Crystal, Space group, System, Method, Remark, Formation energy per atom [eV atom⁻¹], lab value
SeS3, #152, -, r2SCAN+D3(BJ), doubtful: it includes the strain energy of another functional's geometry, -0.02, -
Bi3SbS2Se4, #8, -, r2SCAN+D3(BJ), -, -0.41, -
WSeTe, #186, "free-standing 2D crystal, 1 layer", LDA, doubtful: it includes the strain energy of another functional's geometry, -0.23, -
Hf4Ni7Ge6, #229, -, SevenNet-l3i5 (machine-learned potential), -, -0.65, -
strontium dichloride, #189, -, rSCAN, doubtful: it includes the strain energy of another functional's geometry, -2.82, "SrCl2 (cubic, Fm-3m): formation enthalpy -828.9 kJ/mol (298 K)"
LaYLuScO6, R3, -, PW91, doubtful: it includes the strain energy of another functional's geometry, -3.54, -
In2Ga4N3As3, #156, -, PBE, -, 0.03, -
Nb2WMoS8, #156, -, LDA, doubtful: it includes the strain energy of another functional's geometry, -1.10, -
BiSbBr6, -, free-standing 2D crystal, PBEsol, -, -0.83, -
Bi3Se4, #166, -, PET-MAD-S 1.6 (machine-learned potential), doubtful: it includes the strain energy of another functional's geometry, -0.33, "formation enthalpy -204.5 kJ/mol (powder, 298 K, EMF of concentration cells)"
GaAlPSb, #156, -, r2SCAN, doubtful: it includes the strain energy of another functional's geometry, -0.31, -
AuCu2AsSe3S, Cm, -, LDA, doubtful: it includes the strain energy of another functional's geometry, -0.04, -
γ-phosphorus(V) nitride, -, -, PET-OMat-S (machine-learned potential), -, -0.27, P3N5 (phase not stated): formation enthalpy -71.4 kcal/mol (298 K)
CoPdNiSi6, #44, -, PBEsol, -, -0.46, -
Si3H, #164, -, LDA, -, 0.01, -
BaSrCuO3, #12, -, PBE, -, -2.01, -